DFT results

Task: estimate the r²SCAN+D3(BJ)-ATM result for Cu4Cd2SiGeS8 in Pm.
Answer: volume per atom 19.2 A^3/atom

Task: estimate the r²SCAN result for RbLiWO₄ in I4̄, No. 82 (-2.4% uniaxial strain along [001]).
Answer: E(ε) − E(0) 0.840 meV/atom and uniaxial stress (tension positive) -0.642 GPa

Task: estimate the EV93 result for Cd2HgZn3Te6 in P3m1.
Answer: conduction-band effective mass 0.09 m₀

Task: estimate the r²SCAN result for ordered Sr₀.₅Ca₀.₅La₂InN in I4/mmm, No. 139 (+2.4% uniaxial strain along [110]).
Answer: length of lattice vector a 7.324 angstrom, c 10.16 angstrom, theoretical density 5.737 g/cc, average nearest-neighbor distance ⟨d_NN⟩ 2.757 angstrom, shortest Ca nearest-neighbour distance 2.467 angstrom and maximum first-shell bond length around calcium 2.467 angstrom

Q: What does GLLB-SC give for ordered Sn₀.₅Si₀.₅O₂ in I4̄, No. 82 (at 2.5 GPa)?
A: The theoretical minimum direct band gap is 6.731 eV.

Q: What does mTASK give for ordered Mg₀.₅Hg₀.₅S in I4̄2d, No. 122?
A: The hole effective mass m_h* harmonically averaged over directions is 0.840 m₀.

Q: What does r²SCAN give for Sn₃Si₂Ge in Imm2, No. 44 (-1.5% biaxial strain in the (001) plane) (remark: without LO-TO splitting)?
A: The top zone-centre optical mode is 393 1/cm.

Q: What does r²SCAN-L give for AuIn2 in P4/mmm?
A: The electronic density of states near the Fermi level (within about 0.2 eV) is 0.392 states/eV per atom.

Q: What does PET-OMat-S (machine-learned potential) give for TaMo4W in Amm2?
A: The bulk modulus is 250 GPa.

Q: What does r²SCAN give for ThCr2Si2-type LaNi₂As₂ (remark: without LO-TO splitting)?
A: The top zone-centre optical mode is 237 1/cm.

Q: What does r²SCAN+SOC give for AgLaSn in P6₃/mmc, No. 194?
A: The formation enthalpy is -0.71 eV atom⁻¹.

Q: What does vdW-DF give for PtNi₂Al₃ in P4/mmm, No. 123?
A: The formation enthalpy is -0.71 eV atom⁻¹.

Q: What does TASK give for Na₂TaBiO₆ in R3, No. 146 (-1.6% biaxial strain in the (0001) plane)?
A: The theoretical minimum direct band gap is 2.422 eV.

Q: What does PBEsol give for Ru₂CuAl₆ in P3̄m1, No. 164?
A: The lowest optical-branch frequency at the BZ center (negative for an imaginary mode) is 59.76 1/cm, the basal-plane ρ_e-ph at 300 K is 21.45 micro-ohm cm, the phonon resistivity ρ_ph parallel to c at T = 300 K is 31.42 micro-ohm cm, the electron-phonon coupling parameter is 0.627 and the electron mean free path at 300 K is 5.433 nm.

Q: What does PET-OMat-S (machine-learned potential) give for Hf₂ZnN in P6₃/mmc, No. 194 (at 1.5 GPa)?
A: The lowest optical-branch frequency at the BZ center (negative for an imaginary mode) is 40.12 1/cm.

Q: What does PBEsol give for Rb2PdF3Cl in Amm2 (+2.25% shear strain between [001] and [010]) (remark: without LO-TO splitting)?
A: The top zone-centre optical mode is 510 1/cm.

Task: estimate the mTASK result for SnZrPb2O7 in C2.
Answer: conduction-band effective mass 1.13 m₀

Q: What does PBEsol give for NaSrScF₆ in P312, No. 149?
A: The isotropic shear modulus μ (Hill approximation) is 22.94 GPa, the modulus of elasticity (Hill average) is 60.00 GPa, the elastic stiffness constant C11 is 83.13 GPa, the elastic stiffness constant C12 is 41.62 GPa, the elastic stiffness constant C13 is 41.06 GPa and the elastic stiffness constant C33 is 60.84 GPa.

Q: What does PET-OMat-S+D3(BJ) (machine-learned potential) give for SnSi₅C₆ in P3m1, No. 156 (-0.8% biaxial strain in the (0001) plane)?
A: The E(ε) − E(0) is 2.307 meV/atom and the average in-plane stress (tensile positive) is -4.171 GPa.

Task: estimate the HSE06 result for Mg2SnS3O in Cm.
Answer: theoretical band gap 1.33 eV

Task: estimate the PBEsol result for A15 Nb₃Rh.
Answer: bulk modulus 220 GPa

Q: What does PBE0+SOC give for Zn2TiSnO6 in R3 (on the lattice of Zn2TiGeO6)?
A: The theoretical minimum direct band gap is 5.798 eV.

Q: What does revM11 give for BaSr2In3Sn3H3 in R3?
A: The theoretical minimum direct band gap is 4.773 eV.

Task: estimate the PET-OMat-S (machine-learned potential) result for Ni2SnSb in P-6m2.
Answer: formation enthalpy -0.28 eV atom⁻¹

Task: estimate the r²SCAN result for Ir₆Zn₃ZrAl₂ in Immm, No. 71 (remark: without LO-TO splitting).
Answer: top zone-centre optical mode 327 1/cm

Task: estimate the PBEsol result for Cs₂SeCl₄Br₂ in I4/mmm, No. 139 (+3% biaxial strain in the (001) plane).
Answer: volume per atom 32.2 A^3/atom

Q: What does HSE06 give for CuGa₂AsTe₂ in I4̄m2, No. 119?
A: The volume per atom is 26.0 A^3/atom.

Q: What does HSE06 give for ordered In₀.₅Al₀.₅O in Pna2₁, No. 33 (remark: without LO-TO splitting)?
A: The top zone-centre optical mode is 925 1/cm.

Q: What does SevenNet-l3i5 (machine-learned potential) give for CoPt₂Ni₂ in I4mm, No. 107?
A: The elastic stiffness constant C44 is 114.3 GPa, the Poisson's ratio from the Hill-averaged bulk and shear moduli is 0.348, the longitudinal acoustic velocity (polycrystalline average) is 4.636 km/s, the shear sound speed (polycrystalline) is 2.238 km/s and the Debye temperature from elastic wave velocities is 319.7 K.

Q: What does r²SCAN give for LaZrCo₂Si₂ in P3̄m1, No. 164 (-3% biaxial strain in the (0001) plane, other dimensions held) (remark: doubtful: two programs disagree under PBEsol)?
A: The shortest Zr nearest-neighbour distance is 2.611 angstrom.

Q: What does r²SCAN give for baddeleyite-type TaNO (-2% biaxial strain in the (001) plane)?
A: The length of lattice vector a is 4.871 angstrom, the b-axis lattice constant is 4.934 angstrom, the c is 5.252 angstrom, the theoretical density is 11.23 g/cc, the average nearest-neighbor distance ⟨d_NN⟩ is 1.992 angstrom and the shortest Ta nearest-neighbour distance is 1.974 angstrom.
In experiments on TaNO (P21/c), a = 4.968, b = 5.037, c = 5.185 Å (powder, on the paper's own axes).

Task: estimate the HSE06 result for LaMnSi₂ in Cmcm, No. 63.
Answer: magnetization M 0.98 μ_B/atom
Experiment gives it a saturation moment per atom of 0.45 μB (powder, 4.2 K, magnetisation extrapolated to infinite field).